First-principles data

* MnIn4SnS8 (R3m, No. 160): r2SCAN meta-GGA net moment 0.3 μB/atom
* GdPd5As (P4/mmm, No. 123): r2SCAN meta-GGA net moment 0.0 μB/atom
* WNi6Cu (P4/mmm, No. 123): r2SCAN meta-GGA net moment 0.1 μB/atom
* Cd3MnI8 (R-3m, No. 166): r2SCAN+U+rVV10 net moment 0.0 μB/atom
* CaV2Ir2 (I4/mmm, No. 139): r2SCAN meta-GGA net moment 0.0 μB/atom
* VPd6Cu5 (Cmmm, No. 65): r2SCAN meta-GGA net moment 0.0 μB/atom
* EuCu2SiS4 (I-42m): r2SCAN meta-GGA net moment 0.9 μB/atom
* Rb2MoSe2S (C2/m, No. 12): r2SCAN+rVV10 net moment 0.0 μB/atom
* Na2Li2MnO4 (C2/m, No. 12): r2SCAN+U net moment 0.3 μB/atom
* ScCrPoO6 (P-31c, No. 163): r2SCAN meta-GGA net moment 0.0 μB/atom
* Hf3V2Ga6 (Pmmn, No. 59): r2SCAN meta-GGA net moment 0.0 μB/atom
* ScMn2Pt3 (C2/m, No. 12): r2SCAN meta-GGA net moment 0.0 μB/atom
* Mn3Co20B6 (Fm-3m): r2SCAN meta-GGA net moment 1.3 μB/atom; vs experiment: Mn3Co20B6 (alloy, Fm-3m): saturation moment per atom 0.6931 μB (6 K, SQUID magnetometry)
* BaLa3In4 (Pmma): r2SCAN meta-GGA net moment 0.0 μB/atom
* CsTc(PO4)2 (R-3, No. 148): r2SCAN meta-GGA net moment 0.2 μB/atom
* C1b MnAuSb: r2SCAN meta-GGA net moment 1.3 μB/atom
* FeNi3 (Imm2, No. 44): r2SCAN meta-GGA net moment 1.3 μB/atom; vs experiment: FeNi3 (Pm-3m): saturation moment per atom 1.183 μB (magnetic induction)
* Sr2CoCuP2 (P-6m2, No. 187): r2SCAN meta-GGA net moment 0.0 μB/atom
* Mn2Zn6Ga (Fmmm, No. 69): r2SCAN meta-GGA net moment 0.0 μB/atom
* Zr2VNi (P4/mmm, No. 123): r2SCAN meta-GGA net moment 0.0 μB/atom
* Rb3TlRu2O8 (P-3m1, No. 164): r2SCAN meta-GGA net moment 0.0 μB/atom
* NaCeVF6 (P-31c, No. 163): r2SCAN+U net moment 0.0 μB/atom
* Gd4CoAt5 (P-1, No. 2): r2SCAN+rVV10 net moment 0.0 μB/atom
* Ra2CeTaO6 (C2/m, No. 12): r2SCAN+U net moment 0.1 μB/atom